Simulation summary

| compound | space group | case | experiment | functional | remark | result |
|---|---|---|---|---|---|---|
| PtCu3 | Pm-3m | - | - | DFT (r2SCAN) | - | DOS within ~0.2 eV of E_F 0.399 states/eV per atom |
| NiO | #225 | - | shear modulus = 84 GPa (298 K, fully dense), Young's modulus = 220 GPa (298 K, fully dense), C11 = 271 GPa (298 K, ultrasonic), C12 = 125 GPa, C44 = 105 GPa (NaCl-type, 296 K), Poisson's ratio = 0.28 (single crystal, 298 K) | rigid-ion Morse (force field) | not the ground state | VRH shear modulus G 116.8 GPa; modulus of elasticity (Hill average) 292.0 GPa; second-order elastic constant C11 350.2 GPa; second-order elastic constant C12 117.0 GPa; second-order elastic constant C44 116.9 GPa; Poisson's ratio (Hill) 0.250 |
| CdHgBr2I2 | #115 | -0.5% [110] uniaxial strain | - | PBE+D3(BJ) | - | E_strain 0.026 meV atom⁻¹; uniaxial stress (+ tensile, − compressive) -0.033 GPa |
| Na2LiFeF6 | #164 | - | - | PBE+U | - | net magnetization 0.50 Bohr magnetons per atom |
| La2ScTiO6 | #123 | at 4 GPa | - | RPBE | - | DOS within ~0.2 eV of E_F 0.387 states/eV per atom; spin polarisation of the electronic states near the Fermi level 34.97 % |
| TaNbN | #156 | +0.5% [0001] uniaxial strain | - | DFT (PBEsol) | - | mean atomic volume 13.3 A^3/atom |
| quartz (SiO2) | #154 | - | SiO2 (amorphous): electron mass = 0.5 m_e (film, tunnelling effective mass, thermally grown thin oxide, Fowler-Nordheim tunnelling) | DFT (PBEsol) | - | electron band mass 0.50 mₑ |
| CdPbSSe | #156 | - | - | PET-OMAD-S+D3(BJ) (machine-learned potential) | - | mean atomic volume 30.3 A^3/atom |
| TaV2RuCN3 | #156 | - | - | vdW-DF | doubtful: it includes the strain energy of another functional's geometry | formation enthalpy -0.57 eV/atom |
| HfVS4 | #115 | - | - | MACE-MPA-0 (machine-learned potential) | doubtful | bulk modulus K 102 GPa |
| HfZr3O8 | #38 | -1% equibiaxial strain in (001) | - | DFT (PBEsol) | - | theoretical band gap 4.13 eV |
| MoRuGe2 | #4 | - | - | PET-OMAD-S (machine-learned potential) | - | mean atomic volume 14.6 A^3/atom |